Computed values

At the optB88-vdW level, GeSSe (P2/m) shows a minimum optical phonon frequency ω_min at the Γ point (imaginary modes negative) of 78.41 1/cm. According to GGA-PBE, ErPtFeGe2 (P21/m) has an enthalpy of formation of -0.64 eV/atom. According to HSE06@PBE, ordered Ga₀.₈₇₅Al₀.₁₂₅P₀.₃₇₅As₀.₆₂₅ (Pm) (+2% biaxial strain in the (001) plane, other dimensions held) has a calculated E_g^dir of 1.439 eV. According to MS2, ZrNi (P4/mmm) (at 7.5 GPa) has a calculated band gap E_g of 0.00 eV. Measurements on ZrNi (CrB type, Cmcm) at ambient pressure find a band gap of 0 eV (a metal, no gap). According to TPSS, Ni₂AgCuAl₂ (Amm2) (+2.4% biaxial strain in the (001) plane) has a DOS near E_F (about ±0.2 eV) of 0.401 states/eV per atom. At the PBE0@PBE level, ordered Mg₀.₅Zn₀.₅O (Pmn2₁) shows a calculated E_g^dir of 4.175 eV. In experiments on Mg0.5Zn0.5O (alloy, P63mc), the band gap is 4.5 eV (film). According to SCAN, cubic perovskite cesium zinc trifluoride has an effective mass of electrons of 0.42 m0. At the rev-vdW-DF2 level, SiSeCl2 (C2/m) shows a calculated band gap E_g of 0.00 eV.